Computed values

[PBEsol] Sr4SbPBr2 [I-4m2, No. 119]: incompressibility = 30 GPa
[PET-MAD-S 1.6 (machine-learned potential)] Ta2WCN2 [Cm, No. 8]: incompressibility = 278 GPa
[PBEsol] Co5Al2In [I4/mmm, No. 139]: incompressibility = 179 GPa
[PBEsol] Cd2Hg2Se2STe [Pm, No. 6]: incompressibility = 50 GPa
[PBEsol] TiNbWCu [Pmmm, No. 47]: incompressibility = 194 GPa
[PBEsol] Ti3RePt2 [P4/mmm]: incompressibility = 221 GPa
[PET-OMat-S (machine-learned potential)] Y2Co2RhSn [C2/m, No. 12]: incompressibility = 116 GPa
[PET-MAD-S 1.6 (machine-learned potential)] SrTiF6 (strontium hexafluorotitanate) [Fm-3m, No. 225]: incompressibility = 57 GPa
[PET-MAD-S 1.6 (machine-learned potential)] SrLaS2F [P4/nmm] (remark: doubtful: the cell is unstable against strain in DFT): incompressibility = 56 GPa
[PBEsol] BaRuAs [P4/nmm, No. 129]: incompressibility = 31 GPa
[PBEsol] Hf2TaNb3C4 [C2]: incompressibility = 220 GPa
[PET-OMat-S (machine-learned potential)] CoNi5Al2 [I4/mmm, No. 139]: incompressibility = 179 GPa
[BEEF-vdW] KAsS2 [P-3m1, No. 164]: incompressibility = 43 GPa
[PET-MAD-S 1.6 (machine-learned potential)] AgCaYF6 [P3]: incompressibility = 94 GPa
[PET-OMat-S (machine-learned potential)] Ga4Te3SSe2 [Cm, No. 8]: incompressibility = 21 GPa
[PBEsol] ScLuO3 [P-6m2, No. 187]: incompressibility = 136 GPa
[PBEsol] Zr2TaRu6In3 [Cmmm, No. 65]: incompressibility = 203 GPa
[PBEsol] Cs3PS3 [R3m, No. 160]: incompressibility = 15 GPa
[PBEsol] cotunnite-type strontium hydride [Pnma, No. 62]: incompressibility = 41 GPa [measured: SrH2 (P63/mmc): bulk modulus = 42.4 GPa (extrapolated to zero pressure from above about 7 GPa, at room temperature, by x-ray diffraction under compression, on a powder)]
[PET-MAD-S 1.6 (machine-learned potential)] Ga3AlAsSbP2 [Pmm2, No. 25]: incompressibility = 67 GPa
[rigid-ion Morse (force field)] Ca2GeO4 (calcium orthogermanate) [Fddd, No. 70]: incompressibility = 91 GPa
[PET-OMat-S (machine-learned potential)] Ti3MoC2As2 [P3m1]: incompressibility = 179 GPa
[MACE-MPA-0 (machine-learned potential)] SrAg2Sn3 [P6/mmm]: incompressibility = 42 GPa
[MACE-MPA-0+D3(BJ) (machine-learned potential)] Mg2CdZnO4 [P4mm, No. 99]: incompressibility = 144 GPa